DFT results

r2SCAN+U run on CoAgO2 in #194 finished: ΔEf = -0.94 eV/atom
r2SCAN meta-GGA run on La2Si2Te in R-3m finished: density = 5.77 g/cm^3, E_compound − E_competing phases = -55 meV atom⁻¹, cohesive energy = 5.11 eV/atom, Fermi-level density of states = 0.40 per eV per atom
r2SCAN meta-GGA run on ZnCs3P2H in #8 finished: magnetic moment = 0.00 μB per atom
r2SCAN meta-GGA run on BaCa(CO3)2 in R-3 finished: ΔEf = -2.43 eV/atom
HSE06 hybrid DFT run on Sr2YNbO6 in Fm-3m finished: computed band-gap energy = 4.53 eV; vs experimental value: Sr2YNbO6 (P21/c): band gap = 3.9 eV (powder, diffuse reflectance)
r2SCAN meta-GGA run on PtK2Te2 in #71 finished: cell volume per atom = 32.7 A^3/atom
r2SCAN meta-GGA run on Ba2SiO6C in #4 finished: density = 4.37 g/cm^3, E_compound − E_competing phases = 27 meV atom⁻¹, cohesive energy = 6.16 eV/atom
r2SCAN+U+rVV10 run on MnCrB2O5 in P-1 finished: ΔEf = -2.34 eV/atom
r2SCAN+rVV10 run on WCs2Br6 in #123 finished: cell volume per atom = 33.0 A^3/atom; vs experimental value: WCs2Br6 (Fm-3m): volume = 34.34 Å³/atom (diffraction)
r2SCAN+rVV10 run on CuTlSe in #129 finished: bulk modulus B = 35 GPa
r2SCAN meta-GGA run on RuCuF8 in #2 finished: density = 4.10 g/cm^3, E_compound − E_competing phases = 110 meV atom⁻¹, cohesive energy = 3.43 eV/atom
r2SCAN meta-GGA run on Fe4MnLi3O8 in #1 finished: density = 3.97 g/cm^3, cohesive energy = 4.91 eV/atom
r2SCAN+U run on CrAlCs2F6 in #225 (remark: the magnetic order is undecided) finished: largest atomic magnetic moment = 4.21 μ_B, magnetization = 0.36 T, energy change from FM to the most stable non-FM ordering = 0.0 meV per magnetic atom
r2SCAN meta-GGA run on Ba2P7I in #11 finished: bulk modulus B = 29 GPa
HSE06 hybrid DFT run on B2O2NH in #4 finished: magnetic moment = 0.00 μB per atom
r2SCAN+rVV10 run on TcTe2Cl12 in #166 finished: density = 2.13 g/cm^3, E_compound − E_competing phases = 45 meV atom⁻¹, cohesive energy = 2.66 eV/atom
r2SCAN meta-GGA run on MgMn4Al8 in I4/mmm finished: ΔEf = -0.20 eV/atom
r2SCAN+U run on InFeSr2O5 in #62 finished: largest atomic magnetic moment = 3.69 μ_B, magnetization = 0.00 T, energy change from FM to the most stable non-FM ordering = -121 meV per magnetic atom
r2SCAN+U run on W3Mg2Gd2O14 in #5 finished: ΔEf = -2.81 eV/atom
r2SCAN+D4 run on C2H3N2Cl2 in P-1 finished: cell volume per atom = 13.6 A^3/atom
DFT (PBE) run on PtCs2 in #62 finished: cell volume per atom = 42.0 A^3/atom
r2SCAN meta-GGA run on Li4Pt3O8 in C2/m finished: cell volume per atom = 10.3 A^3/atom
r2SCAN meta-GGA run on MnLiIO6 in #149 finished: largest atomic magnetic moment = 2.47 μ_B, magnetization = 0.00 T, energy change from FM to the most stable non-FM ordering = -5.6 meV per magnetic atom
r2SCAN+rVV10 run on Ce4BiO4Cl in Cmmm finished: ΔEf = -3.11 eV/atom